Calculated properties

Q: What does GGA-PBEsol give for ordered Zr0.5Ti0.5O2 (#31)?
A: The volume is 18.7 Å³ per atom.

Q: What does MACE-MPA-0 (machine-learned potential) give for IrNi2Cu (#47)?
A: The volume is 12.2 Å³ per atom.

Q: What does DFT-LDA give for Sc2Ge2S5 (P-3m1)?
A: The volume is 19.4 Å³ per atom.

Task: estimate the WC result for zinc blende CdSe.
Answer: volume 27.9 Å³ per atom
Measurements on CdSe (P63mc) find a volume of 28.05 Å³/atom (diffraction).

Q: What does PET-OMat-S (machine-learned potential) give for InAl5N6 (#12)?
A: The volume is 9.2 Å³ per atom.

Q: What does EAM (force field) give for NiAl6 (R-3m)?
A: The volume is 15.9 Å³ per atom.

Q: What does GGA-PBE give for pyrochlore Y2Zr2O7?
A: The volume is 13.3 Å³ per atom.

Task: estimate the PBE+D3(BJ) result for InGaO3 (#148).
Answer: volume 11.6 Å³ per atom
When InGaO3 (P63/mmc) is measured, the volume is 11.42 Å³/atom (diffraction).

Q: What does SevenNet-0+D3(BJ) (machine-learned potential) give for Sc3GaO6 (#146)?
A: The volume is 11.3 Å³ per atom.

Q: What does GGA-PBEsol give for HfWO4 (#65)?
A: The volume is 11.8 Å³ per atom.

Task: estimate the r2SCAN meta-GGA result for rock salt ZnO.
Answer: volume 9.7 Å³ per atom
As measured, ZnO (P63mc) has a volume of 11.90 Å³/atom (293 K, diffraction).

Q: What does PET-OMAD-S (machine-learned potential) give for BiSbSTe2 (Cm)?
A: The volume is 30.1 Å³ per atom.

Q: What does PET-OMat-S (machine-learned potential) give for B2 WMo (Pm-3m)?
A: The volume is 16.0 Å³ per atom.

Task: estimate the PET-MAD-S 1.6+D3(BJ) (machine-learned potential) result for wurtzite LiBr.
Answer: volume 24.2 Å³ per atom
In experiments on LiBr (Fm-3m), the volume is 20.81 Å³/atom (diffraction).

Task: estimate the DFT-LDA result for TiO2 (#154).
Answer: volume 15.8 Å³ per atom
In the lab, TiO2 (P42/mnm) shows a volume of 10.41 Å³/atom (diffraction).

Task: estimate the r2SCAN meta-GGA result for open-framework Si (Si24) (Cmcm).
Answer: volume 21.7 Å³ per atom
Experiment gives Si (Fd-3m) a volume of 20.02 Å³/atom (298 K, diffraction).

Q: What does r2SCAN meta-GGA give for AlCl3 (Pm-3m)?
A: The volume is 25.0 Å³ per atom.
In experiments on AlCl3 (C2/m), the volume is 22.09 Å³/atom (diffraction).

Task: estimate the PET-OMat-S+D3(BJ) (machine-learned potential) result for tetradymite-type Sb2SeTe2.
Answer: volume 30.0 Å³ per atom
In experiments on Sb2SeTe2 (R-3m), the volume is 30.32 Å³/atom (302 K, diffraction).

Task: estimate the GGA-PBEsol result for Ni6PSn2 (#189).
Answer: volume 12.9 Å³ per atom

Task: estimate the PET-MAD-S 1.6 (machine-learned potential) result for ordered CuI0.25Br0.75 (#215).
Answer: volume 23.7 Å³ per atom

Task: estimate the PBE+D3(BJ) result for BiSbSeTe2 (#6).
Answer: volume 30.7 Å³ per atom

Task: estimate the PBE+D3(BJ) result for In3Se2S (#8).
Answer: volume 28.1 Å³ per atom

Task: estimate the MACE-MPA-0 (machine-learned potential) result for GaInAlN3 (C2/m).
Answer: volume 10.4 Å³ per atom

Q: What does PET-OMAD-S (machine-learned potential) give for Pd8Sn3PbGe4 (Cm)?
A: The volume is 17.5 Å³ per atom.

Task: estimate the DFT-LDA result for CsRbPdCl6 (#216).
Answer: volume 25.3 Å³ per atom

Q: What does GGA-PBEsol give for GeSi3 (R3m)?
A: The volume is 20.6 Å³ per atom.

Q: What does PET-MAD-S 1.6 (machine-learned potential) give for TaW2MoN4 (#156)?
A: The volume is 10.2 Å³ per atom.

Q: What does GGA-PBEsol give for Ag4Br3Cl (Pm-3m)?
A: The volume is 22.2 Å³ per atom.

Q: What does MACE-MPA-0 (machine-learned potential) give for monoclinic Fe3Se4 (#12)?
A: The volume is 16.4 Å³ per atom.
When it is measured, the volume is 17.70 Å³/atom (diffraction).

Q: What does GGA-PBE give for AgCuAu2Sn2 (Immm)?
A: The volume is 19.8 Å³ per atom.

Task: estimate the PET-OMAD-S (machine-learned potential) result for PtPd2Bi3 (#167).
Answer: volume 22.2 Å³ per atom

Q: What does PET-MAD-S 1.6 (machine-learned potential) give for Ta2Nb3N5 (Amm2)?
A: The volume is 10.9 Å³ per atom.